We ran r²SCAN on AlPSe2S2 (P222) and found that its volume is 30 Å³ per atom.

We ran r2SCAN+rVV10 on YInTe2 (R-3m) and found that its shear modulus is 22 GPa and its Young's modulus is 54 GPa.

We ran r²SCAN on Na2MgCl4 (Pbam) and found that its density is 2.27 g/cm³, its energy above competing phases is 8 meV/atom and its cohesive energy is 3.42 eV/atom.

We ran r2SCAN+U on Sr5Cr5O14 (R-3m) and found that its volume is 13 Å³ per atom.

We ran G0W0 with the Bethe-Salpeter equation (from r2SCAN) on Sr2Hf3O8 (C2/m) (remark: estimated for the indirect exciton, with the direct one at 6.03 eV) and found that its calculated optical gap by G0W0 and the Bethe-Salpeter equation is 5.81 eV.

When BaZn(CO3)2 (R-3) is calculated with r2SCAN+rVV10, the formation energy is -2.0 eV per atom.

When Ti2NbTl (Cmcm) is calculated with r²SCAN, the net magnetic moment is 0.0 μB per atom.

We ran r²SCAN on Ca5Te4S (Immm) and found that its static dielectric constant is 20.

We ran r²SCAN on Ti4TaB6 (Cmmm) and found that its bulk modulus is 240 GPa.

We ran r²SCAN on Nb3Te4 (P63/m) and found that its shear modulus is 39 GPa and its Young's modulus is 97 GPa.

We ran r²SCAN on FeGe2 (I4/mcm) and found that its magnetisation μ0M in r2SCAN is 0.00 T.

We ran r²SCAN on Fe2Pt (I41/amd) and found that its formation energy is -0.2 eV per atom.

We ran r²SCAN on Sr3As4 (0 1 0) (Fdd2) and found that its ionization potential is 3.5 eV.

When Ti6PtAu (Pm-3) is calculated with r2SCAN+DMFT at 600 K with a fixed double counting, the magnetic ions' share of the states at the poorer edge of the gap by DMFT, taken as 0 if there is no gap or a wide band sets it is 0.00 %.

We ran the RPA on formation and cohesion (on r2SCAN's orbitals) on thallium antimony ditelluride (R-3m) and found that its formation energy by the RPA is -0.22 eV per atom and its cohesive energy by the RPA is 2.57 eV per atom.

When BaV3O8 (P21/m) is calculated with r2SCAN+DMFT at 600 K, the magnetic ions' share of the states at the poorer edge of the gap by DMFT, taken as 0 if there is no gap or a wide band sets it is 48 %.

We ran r²SCAN on gold sesquioxide (1 0 1) (Fdd2) (remark: may be polar) and found that its surface energy is 0.9 J/m².

When Ag3BiTe3 (R-3) is calculated with r²SCAN, the volume is 29 Å³ per atom.

When H-LaBO3 (P21/m) is calculated with r²SCAN, the formation energy is -3.3 eV per atom.

We ran r²SCAN on γ-titanium monohydride (P42/mmc) and found that its shear modulus is 44 GPa and its Young's modulus is 119 GPa.

As measured, Nd2Pt2O7 (Fd-3m) has a volume of 12.80 Å³/atom (diffraction). We ran r²SCAN on Nd2Pt2O7 (Fd-3m) and found that its volume is 13 Å³ per atom.

When Ca2(O2)Cl2 (C2/m) is calculated with diffusion Monte Carlo on cohesion (with LDA's fixed nodes), the cohesive energy by diffusion Monte Carlo is 4.43 eV per atom.

We ran r²SCAN on the (102) surface of Fe3Rh (P4/mmm) and found that its surface energy is 2.4 J/m².

When ZnNi2O4 (I41/a) is calculated with r2SCAN+U, the net magnetic moment is 0.3 μB per atom.

When Lu2MnSn2 (2 0 -1) (C2/m) is calculated with r²SCAN, the surface energy is 0.9 J/m².

We ran r²SCAN on ErPtSi (Pnma) and found that its formation energy is -1.3 eV per atom.

When Fe3Al2Sn4 (Cmcm) is calculated with r²SCAN, the density is 7.22 g/cm³, the energy above competing phases is 344 meV/atom, the cohesive energy is 3.59 eV/atom and the states at Fermi level is 0.32 per eV per atom.

When Rh2FeGa (I4/mmm) is calculated with r²SCAN, the volume is 13 Å³ per atom.

We ran r²SCAN on Lu2Co3Si5 (C2/c) (remark: not an altermagnet) and found that its spin polarisation of a current along its best direction is 0.00 %, its largest altermagnetic splitting is 0.00 eV and its mean altermagnetic splitting is 0.000 eV.

We ran r²SCAN on V3Ru4Si (02-21) (R-3m) and found that its work function is 4.2 eV.

When the (001) surface of BaBi6V4O20 (P-1) is calculated with r²SCAN, the surface energy is 0.4 J/m².

When NbMoAl6 (1 1 1) (P4/mmm) is calculated with r²SCAN, the surface energy is 1.7 J/m².